Computed values

| formula | space group | case | method | remark | result | experimental value |
|---|---|---|---|---|---|---|
| ordered In0.2Al0.8P | I-4, tetragonal | - | PBEsol+D3 | - | cell volume per atom 21.0 Å^3/atom | - |
| ordered Ge0.75Si0.25O2 | R-3, rhombohedral | - | DFT-PBEsol | - | heat of formation -1.77 eV/atom | - |
| MoW3C2Si2 | P3m1, trigonal | - | PET-OMat-S (machine-learned potential) | - | Voigt–Reuss–Hill shear modulus 97.46 GPa; polycrystalline Young's modulus (Hill) 256.7 GPa; elastic constant C11 321.6 GPa; elastic constant C12 159.4 GPa; elastic constant C13 200.9 GPa; elastic constant C33 347.8 GPa | - |
| Cd2HgBe2Se5 | R3m | - | DFT-PBEsol | - | cell volume per atom 23.5 Å^3/atom | - |
| CdCaF4 | P4/mmm, tetragonal | - | r2SCAN+D4 | - | enthalpy of mixing ΔH_mix from the Fm-3m end members CaF2 and CdF2 3.317 meV atom⁻¹ | - |
| V2Mg3O8 | Cmce, orthorhombic | +3.6% uniaxial strain along [001], other dimensions held | DFT-r2SCAN | - | total (electronic + ionic) dielectric constant 9.8 | unstrained V2Mg3O8 (Cmce): static permittivity = 9.4 (ceramic, microwave frequency) |
| Mo3SSe3Te2 | P3m1, trigonal | on the lattice of Zr3SSe3Te2 | HSE12s | - | net spin moment 0.69 μB/atom | - |
| Ga5FeLa | P4/mmm, tetragonal | - | MACE-MPA-0 (machine-learned potential) | not the ground state | bulk modulus B 72 GPa | - |
| GaAl4P4Bi | R3m, rhombohedral | - | DFT-HSE06 | - | DOS within ~0.2 eV of EF 0.054 states/eV per atom | - |
| Al3Gd2LaTe6 | P1, triclinic | - | DFT-PBEsol | - | bulk modulus B 56 GPa | - |
| ordered InP0.8As0.2 | Imm2, orthorhombic | - | GFN1-xTB (tight binding) | - | lowest optical phonon frequency at Γ (imaginary shown as negative) 35.71 1/cm | - |
| GaTiB | P-6m2, hexagonal | -0.5% biaxial strain in the (0001) plane | DFT-PBEsol | - | lattice strain perpendicular to the (0001) planes 0.305 % | - |
| GaBNP | P3m1 | - | DFT-r2SCAN | - | cell volume per atom 11.8 Å^3/atom | - |
| PbNb2 | I4/mmm, tetragonal | - | DFT-PBEsol | - | elastic constant C13 103.4 GPa; elastic constant C33 240.9 GPa; elastic constant C44 85.14 GPa; Poisson's ratio (Hill) 0.281; polycrystalline longitudinal elastic wave velocity vl 4.789 km s⁻¹; speed of sound (shear waves, polycrystal) 2.642 km s⁻¹ | - |
| ordered HfS1.5Se0.5 | C2/m, monoclinic | - | HSE06+D3(BJ) | - | heat of formation -1.78 eV/atom | - |
| Zn2CuSc | Fm-3m, cubic | - | PET-OMAD-S (machine-learned potential) | - | heat of formation -0.28 eV/atom | - |
| Sb6O8S | R-3, rhombohedral | - | DFT-r2SCAN | - | cell volume per atom 17.4 Å^3/atom | - |
| K2AcSbTe4 | P2/m | - | DFT-r2SCAN | doubtful | electron effective mass m* 0.25 m_0 | - |
| Sn5SiAs6 | Cm | - | r2SCAN+D3(BJ) | - | mean distance d_avg of the 4 nearest atoms from the Si site 2.484 Å | - |
| CuPS3 | P4_2/mnm, tetragonal | at 4 GPa | DFT-r2SCAN | - | unit-cell edge length a 5.021 Å; lattice parameter c 14.94 Å; ρ_calc 3.363 g/cm³; average nearest-neighbor distance 2.078 Å; minimum first-shell coordination distance d_min of Cu 2.240 Å; first-shell Cu bond distance (max.) 2.240 Å | CuPS3 (P42/mnm) at ambient pressure: a = 5.256, c = 15.066 Å (X-ray diffraction) |
| VW3NbC5 | P3m1, trigonal | - | PET-OMat-S (machine-learned potential) | - | cell volume per atom 10.5 Å^3/atom | - |
| Sc4Pb3O9 | R-3, rhombohedral | - | MACE-MPA-0 (machine-learned potential) | - | bulk modulus B 123 GPa | - |
| CdMgGe2P4 | I-4, tetragonal | - | DFT-r2SCAN | without LO-TO splitting | ω_max(Γ) 384 1/cm | - |
| BaMgPd2In2 | P-3m1 | - | DFT-r2SCAN | - | DOS within ~0.2 eV of EF 0.530 states/eV per atom | - |
| ZrHf2Se2Te4 | P3m1, trigonal | - | r2SCAN+D3(BJ) | without LO-TO splitting | ω_max(Γ) 239 1/cm | - |
| Ni2AuIn | P4/mmm | on the lattice of Pd2AuIn | DFT (LDA) | - | DOS within ~0.2 eV of EF 0.448 states/eV per atom; maximum atom-resolved spin moment 0.000 Bohr magnetons | - |
| GaAlSe5 | I-4, tetragonal | at 0.5 GPa | DFT-PBEsol | - | cell volume per atom 23.3 Å^3/atom | - |
| RhAlF6 | R-3, rhombohedral | +3% uniaxial strain along [1-100] | DFT-PBEsol | - | total energy per atom referenced to zero strain 1.984 meV atom⁻¹; uniaxial stress σ (positive in tension) 1.874 GPa | - |
| ZrSnCl6 | R-3, rhombohedral | - | r2SCAN+D3(BJ) | - | lowest optical phonon frequency at Γ (imaginary shown as negative) 48.21 1/cm; average ε∞ 4.434; zero-frequency electronic refractive index (directional average) 2.106 | - |
| ZrNiF6 | R-3, rhombohedral | - | EV93 | - | maximum atom-resolved spin moment 1.755 Bohr magnetons | - |
| GaIr2Mg | P4/mmm, tetragonal | +0.75% biaxial strain in the (100) plane | SCAN+rVV10 | - | cell volume per atom 13.7 Å^3/atom | - |
| Sn2Zn2Cu4SeS7 | Pm, monoclinic | - | DFT-PBEsol | - | bulk modulus B 77 GPa | - |